Simulation summary

compound  symmetry  method  remark  result  expt.
TiZn5Sb  P4/mmm  PET-OMat-S (machine-learned potential)  -  volume 18 A^3/atom  -
Li2BaSrP2  P-3m1  r2SCAN  -  directional harmonic mean hole mass ⟨1/mh*⟩⁻¹ 0.345 mₑ  -
MgCa2S3  Immm  MACE-MPA-0 (machine-learned potential)  -  enthalpy of formation -1.9 eV per atom  -
Ga6PAs3Sb2  P3m1  r2SCAN  -  unit-cell edge length a 4.080 angstrom; c-axis length 20.24 angstrom; D_calc 5.222 g/cm3; average nearest-neighbor distance 2.468 angstrom  -
Lu2TaNbO8  I-4  r2SCAN  -  calculated band gap Eg 4.3 eV  -
L12 Au3Ni  Pm-3m  MACE-MPA-0 (machine-learned potential)  without LO-TO splitting  ω_max(Γ) 151 cm-1  -
In2S3  C2/m  LDA  without LO-TO splitting  ω_max(Γ) 365 cm-1  In2S3 (beta, I41/amd): highest zone-centre phonon 368 cm⁻¹ (300 K, Raman)
BaAuP  P6_3/mmc  vdW-DF3-opt2  -  calculated band gap Eg 0.0 eV  -